r²SCAN run on clinopyroxene MgGeO3 (C2/c), Mo atom occupying a Mg lattice site (Mo_Mg) (site 2 of 2), 25% Mo (remark: doubtful: the moment doesn't fit the electron count, so bands are partly filled on this k-mesh) finished: cell spin magnetic moment = 2.928 μB, largest local spin magnetic moment μ_spin = 1.932 μB
HSE06 run on ordered GeS0.25Se0.75 (Pc), Sb atom occupying a Se lattice site (Sb_Se) (site 2 of 3), 1 in 12 (remark: doubtful: it includes the strain energy of another functional's geometry) finished: ΔE_sub = 1.76 eV
GGA-PBEsol run on HgCrF6 (R-3), neutral Cr vacancy, 32-atom cell finished: DOS within ~0.4 eV of EF = 0.579 states/eV per atom, spin polarization around the Fermi energy = 64.06 %, cell spin magnetic moment = 2 μB, largest local spin magnetic moment μ_spin = 0.759 μB
HSEsol run on GdPtSi, (110) film, about 7 Å thick, with Ni for the outermost Pt finished: E_vac − EF = 3.75 eV
r²SCAN run on Tl3OAt (P6_3/mmc), neutral H interstitial defect (H_i), 30-atom cell, from the pure elements finished: formation energy E_f = 2.05 eV
HSE06 run on Sc2Ni6Si (0001) (P-3m1), 5.3 Å film finished: DOS within ~0.2 eV of EF = 0.465 states/eV per atom
HSE06 run on NbMoNi2Al4 (P-4m2), neutral antisite Ni on the Al sublattice (Ni_Al) (next to 4 Al, 4 Nb and 4 Ni), 32-atom cell finished: DOS within ~0.4 eV of EF = 0.564 states/eV per atom
rev-vdW-DF2 run on massicot (PbO), Hf atom occupying a Pb lattice site (Hf_Pb), 1 in 16 (remark: doubtful: it includes the strain energy of another functional's geometry) finished: ΔE_sub = -2.58 eV
HSE06 run on K4PbF6 (R-3c) finished: calculated largest gap near EF = 6.121 eV, calculated occupied-unoccupied gap = 6.121 eV
HSE06 run on KNa2P (Fm-3m), (110) surface, 7.6 Å film finished: calculated minimum direct energy gap = 0.640 eV
r²SCAN run on TaNiSi (100) (Pnma), 9.2 Å film finished: mean NN distance = 2.372 angstrom, z_max − z_min of the slab's atomic positions = 8.817 angstrom, shortest interatomic contact = 2.205 angstrom
r²SCAN run on LuScO2 (11-20) (R-3m), 5.2 Å film finished: E_vac − EF = 2.85 eV
r²SCAN run on Ti2Mo6Al (100) (C2/m), 12.1 Å film finished: mean NN distance = 2.623 angstrom, z_max − z_min of the slab's atomic positions = 11.40 angstrom, shortest interatomic contact = 2.539 angstrom
r²SCAN+rVV10 run on Ti3Al7 (110) (C2/m), 7.5 Å film (remark: doubtful: it includes the strain energy of another functional's geometry) finished: surface energy σ = 2.01 J/m^2
MACE-MPA-0 (machine-learned potential) run on NbInS2 (P-6m2) finished: average volume per atom = 21.5 Å3/atom
AM05 run on In4Bi2SeS (F222) (remark: doubtful: it includes the strain energy of another functional's geometry) finished: alloy formation enthalpy from the I41/amd parent compounds In2BiSe and In2BiS = 2.006 meV atom⁻¹
r²SCAN run on TiCo (Pm-3m), Rh atom occupying a Co lattice site (Rh_Co), 1 in 16 finished: DOS within ~0.4 eV of EF = 0.657 states/eV per atom, spin polarization around the Fermi energy = 61.46 %, cell spin magnetic moment = 13.91 μB, largest local spin magnetic moment μ_spin = 1.422 μB
r²SCAN run on La6RhTe2 (P-62m), Br substituting for Te, 16.7% Br finished: a = 8.870 angstrom, lattice parameter c = 4.041 angstrom, average distance from the dopant site to its 9 nearest neighbors = 3.382 angstrom, ΔV_atom/V_atom = -0.842 %
r²SCAN run on LaRhBN (P4/nmm), (001) surface, 14.9 Å film finished: DOS within ~0.2 eV of EF = 0.225 states/eV per atom
GGA-PBEsol run on Ni9InSn2 (P4/mmm), neutral Ni-site vacancy (V_Ni) (site 3 of 4), 48-atom cell, from the pure elements finished: formation energy E_f = 1.11 eV
SevenNet-0 (machine-learned potential) run on Ti3Sn5O16 (C2) finished: bulk modulus B = 170 GPa
r²SCAN run on CoNi2 (001) (I4_1/amd), 20.7 Å film finished: mean NN distance = 2.427 angstrom, z_max − z_min of the slab's atomic positions = 18.88 angstrom, shortest interatomic contact = 2.409 angstrom
GGA-PBEsol run on cubic BaFeO3, K atom occupying a Ba lattice site (K_Ba), 1 in 8 finished: DOS within ~0.4 eV of EF = 0.259 states/eV per atom, cell spin magnetic moment = 28.3 μB, largest local spin magnetic moment μ_spin = 2.757 μB
GGA-PBEsol run on ZnS (P3m1), As substituting for Zn (site 1 of 8), 1 in 24 finished: ΔE_sub = 3.81 eV
r²SCAN+rVV10 run on GeS (P2_1/m), Pb atom occupying a Ge lattice site (Pb_Ge), 4.17% Pb finished: calculated largest gap near EF = 0.616 eV, calculated occupied-unoccupied gap = 0.616 eV [experimental value: undoped GeS (orthorhombic layered, Pnma): band gap 1.69 eV (80 K, optical absorption)]
HSE06 run on Cu2GeSeTe2 (100) (Imm2), 4.2 Å film finished: calculated minimum direct energy gap = 1.513 eV
WC run on NiAgCu2 (100) (I4/mmm), 5.6 Å film finished: E_vac − EF = 4.60 eV
HSE06 run on BaAg2SiSe2Te2 (C2), (100) surface, 3.7 Å film finished: calculated minimum direct energy gap = 2.644 eV
SevenNet-l3i5 (machine-learned potential) run on TlHfS2F (010) (P2_1/m), 5.5 Å film finished: surface energy σ = 0.45 J/m^2
r²SCAN run on orthorhombic Bi2SiO5 (Cmc2_1) finished: formation energy from the elements = -2.02 eV per atom
SevenNet-0 (machine-learned potential) run on Zr2N2O (C2/m) finished: average volume per atom = 12.5 Å3/atom
HISS run on Pb2CdS2Se (010) (P1), 8.4 Å film finished: calculated Eg = 2.02 eV